First-principles data

Ag3AuCl4 in P-43m
functional: DFT (PBE)
volume: 27.6 Å³/atom

antiperovskite Ca3SnO in Pm-3m, +2.25% uniaxial strain along [001]
functional: RPBE+D3
volume: 23.3 Å³/atom
observed: unstrained Ca3SnO (Pm-3m): volume = 22.59 Å³/atom (diffraction)

Co2ZrSi2 in I4/mmm
functional: DFT (PBEsol)
remark: without LO-TO splitting
highest-frequency Γ mode without LO–TO splitting: 514 1/cm

WMo2ReS8 in Pmm2, +2% uniaxial strain along [100]
functional: PBE+D3(BJ)
volume: 17.4 Å³/atom